| formula | space group | system | experimental value | method | mean atomic volume [Å³/atom] |
|---|---|---|---|---|---|
| WMoN2 | P-3m1 | (0001) plane strained biaxially by -2% | - | PET-OMat-S (machine-learned potential) | 10 |
| SnSi3O8 | P2/m | (001) plane strained biaxially by +1.6% | - | rigid-ion Morse (force field) | 9 |
| HfTiGe2Si2 | F222 | -2% [100] uniaxial strain | - | PET-OMat-S (machine-learned potential) | 16 |
| TiSi2O6 | C2 | -0.75% biaxial strain in the (001) plane | - | rigid-ion Morse (force field) | 14 |
| Pb5C3Ge2 | P3m1 | - | - | DFT (PBEsol) | 23 |
| Al5BN3P3 | Cm | - | - | DFT (PBE) | 14 |
| Pd2Si | P63/mmc | at 1.5 GPa | Pd2Si (P-62m) at ambient pressure: volume = 13.94 Å³/atom (diffraction) | PET-OMat-S (machine-learned potential) | 14 |
| SnSi4CGe4 | R3m | - | - | DFT (r2SCAN) | 21 |
| tetragonal germania | - | under 10 GPa | GeO2 (P42/mnm) at ambient pressure: volume = 9.22 Å³/atom (diffraction) | DFT (PBE) | 9 |
| Nb2WMoS8 | Cm | -4.5% [001] uniaxial strain | - | DFT-LDA | 17 |
| GaAl5N6 | Cm | - | - | PET-MAD-S 1.6 (machine-learned potential) | 11 |
| MgCdZnO3 | Cm | - | - | PBE+D3 | 14 |